Computed values

Q: What does DFT (PBEsol) give for Sr2CdO2Br2 (C2/m)?
A: The min. optical phonon freq. at Γ (imag. as negative) is 60.57 1/cm, the mean clamped-ion dielectric constant is 3.967 and the n∞ (orientational average) is 1.992.

Q: What does PET-OMat-S+D3(BJ) (machine-learned potential) give for Ga2IBr (C2/m)?
A: The atomic volume is 34.5 Å3/atom.

Task: estimate the SevenNet-l3i5 (machine-learned potential) result for PtRuTiHfSb₂ (Cc, #9).
Answer: transverse sound velocity vt of the polycrystalline aggregate 2.028 km/s and elastic Debye temperature θD 248.2 K

Task: estimate the DFT (r2SCAN) result for PtCu (Pmmn) (on the lattice of PtPd).
Answer: electronic density of states near the Fermi level (within about 0.2 eV) 0.911 states/eV per atom and mean carrier speed at the Fermi energy 3.454 10⁵ m/s

Q: What does rev-vdW-DF2 give for SnPtTe₃S (P3m1, #156) (uniaxial strain ε = -0.5% along [11-20])?
A: The electronic density of states near the Fermi level (within about 0.2 eV) is 0.498 states/eV per atom, the elastic strain energy is 0.109 meV atom⁻¹ and the uniaxial stress σ (positive in tension) is -0.303 GPa.

Q: What does DFT (PBEsol) give for intermetallic MgScRuCu (F-43m, #216)?
A: The E_f is -0.19 eV atom⁻¹.

Q: What does PET-MAD-S 1.6 (machine-learned potential) give for KLiZrF6 (P312)?
A: The Voigt–Reuss–Hill shear modulus is 15.05 GPa, the Hill-averaged Young's modulus is 38.65 GPa, the elastic stiffness coefficient c11 is 56.97 GPa, the elastic stiffness coefficient c12 is 24.68 GPa, the elastic stiffness coefficient c13 is 17.68 GPa and the elastic stiffness coefficient c33 is 40.31 GPa.

Q: What does rVV10 give for vanadium titanium tungsten sulfide (V₂TiWS₈) (Pmm2, #25)?
A: The electronic density of states near the Fermi level (within about 0.4 eV) is 0.492 states/eV per atom, the spin polarisation of the electronic states near the Fermi level is 18.47 %, the Voigt–Reuss–Hill shear modulus is 26.01 GPa, the Hill-averaged Young's modulus is 66.84 GPa, the maximum local spin moment is 0.772 μB and the ν_VRH is 0.285.

Task: estimate the DFT (r2SCAN) result for intermetallic Ti₃Rh₂Ag (P4/mmm, #123).
Answer: atomic volume 15.6 Å3/atom

Q: What does r2SCAN+D3(BJ)-ATM give for intermetallic YHfPdCu (F-43m, #216)?
A: The E_f is -0.37 eV atom⁻¹.

Q: What does DFT (r2SCAN) give for intermetallic Zr₆PtIn (Pm-3, #200)?
A: The cell parameter a is 5.534 Å, the volumetric mass density is 8.399 g/cm^3 and the average distance from each atom to its closest neighbor is 2.786 Å.

Task: estimate the hybrid DFT (HSE06) result for Ga₂In₂AsSbP₂ (Pm, #6) (P = 0.5 GPa).
Answer: atomic volume 25.5 Å3/atom

Task: estimate the WC result for TiRhNiCu (Pmmm) (on the lattice of HfRhNiCu).
Answer: electronic density of states near the Fermi level (within about 0.2 eV) 0.401 states/eV per atom, mean carrier speed at the Fermi energy 2.315 10⁵ m/s and maximum local spin moment 0.000 μB

Q: What does MACE-MPA-0 (machine-learned potential) give for silver niobium oxide (AgNb₃O₈) (C2/c, #15)?
A: The atomic volume is 13.1 Å3/atom.
In the lab, AgNb3O8 (Ibam) shows a volume of 11.16 Å³/atom (diffraction).

Q: What does GW (G0W0 from r2SCAN) give for barium lanthanum ruthenium oxide (Ba₂LaRuO₆) (R-3, #148) ((0001) plane strained biaxially by -1.5%) (remark: not the ground state)?
A: The calculated band gap is 1.86 eV.

Q: What does hybrid DFT (HSE06) give for intermetallic LaAl (P2₁/m, #11)?
A: The calculated band gap is 0.00 eV.
Measurements on LaAl (Cmcm) find a band gap of 0 eV (a metal, no gap).

Q: What does TM give for intermetallic CaLiAl (P-62m, #189)?
A: The calculated band gap is 0.00 eV.

Q: What does DFT (PBEsol) give for magnesium cadmium selenide (MgCdSe₂) (R3m, #160)?
A: The atomic volume is 27.2 Å3/atom.

Q: What does optPBE-vdW give for In₄P₃Sb (Amm2, #38) (remark: without LO-TO splitting)?
A: The maximum zone-center phonon frequency (no LO-TO splitting) is 288 1/cm.

Q: What does DFT (PBEsol) give for AuV₄C₂P (P-6m2, #187)?
A: The bulk modulus is 223 GPa.

Q: What does r2SCAN+D3(BJ) give for CdMgSSe (Pmc2₁, #26)?
A: The E_f is -1.19 eV atom⁻¹.

Q: What does r2SCAN+D3(BJ)-ATM give for InSbF₆ (C2/m, #12) (shear strain of +2.25% between the [100] and [010] directions)?
A: The mean clamped-ion dielectric constant is 2.594 and the n∞ (orientational average) is 1.611.

Q: What does DFT (r2SCAN) give for BaSr7Sn16 (Pm)?
A: The transverse sound velocity vt of the polycrystalline aggregate is 1.654 km/s and the elastic Debye temperature θD is 168.8 K.

Task: estimate the hybrid DFT (HSE06) result for RbCN (Pmmn, #59).
Answer: atomic volume 26.9 Å3/atom